DFT results

crystal & space group & system & theory & result & experiment \\
\hline
marcasite ferrous disulfide & No. 58 & - & DFT (PBEsol) & volume per atom 13 Å3/atom & volume = 13.61 Å³/atom (diffraction) \\
Al1 Cu2 O4 Sc1 & No. 187 & superlattice, 2/2 stacking & MACE-MPA-0 (machine-learned potential) & volume per atom 12 Å3/atom & - \\
C4 Hf1 Nb2 Ta1 & No. 187 & superlattice, 1/1 stacking & DFT (r2SCAN) & electronic DOS in a window of about ±0.4 eV centered on the Fermi energy 0.299 states/eV per atom & - \\
Al1 Ga1 P2 & No. 160 & - & PET-MAD-S 1.6 (machine-learned potential) & volume per atom 20 Å3/atom & - \\